With DFT (LDA), we obtain for Ti3Pt (space group Pm-3n) an atomic volume of 15.0 Å³/atom. As measured, it has a volume of 15.91 Å³/atom (diffraction).
With DFT-PBEsol, we obtain for Na2H4O2BrI (space group Pmm2) an atomic volume of 17.1 Å³/atom.
Calculations on In2CuGa3O6 (space group C2/m) (-3% biaxial strain in the (001) plane) with DFT-HSE06 yield an atomic volume of 11.6 Å³/atom.
With DFT-PBEsol, we obtain for CuAu-ordered GaAlN2 (space group P-4m2) (at 12 GPa) an atomic volume of 10.3 Å³/atom.